Formula  Symmetry  Case  Method  Result  measured
Pb2HfNbO6  Fm-3m  -  DFT-PBEsol  electronic DOS in a window of about ±0.2 eV centered on the Fermi energy 0.412 states/eV per atom  -
CrAu4  I4/m  -  PW91  electronic DOS in a window of about ±0.2 eV centered on the Fermi energy 0.487 states/eV per atom; spin polarization near E<sub>F</sub> 27.26 %; largest atomic spin magnetic moment 3.347 μ_B  ordered moment 3.2 μB (Au4X structure, for Cr, literature magnetic measurement)
ReRu  P3m1  -1.5% biaxial strain in the (0001) plane  WC  electronic DOS in a window of about ±0.2 eV centered on the Fermi energy 0.749 states/eV per atom  -
TiCl3  -  sheet, on the lattice of AlCl3  DFT-PBE  electronic DOS in a window of about ±0.2 eV centered on the Fermi energy 0.714 states/eV per atom; spin polarization near E<sub>F</sub> 100 %; largest atomic spin magnetic moment 0.746 μ_B  -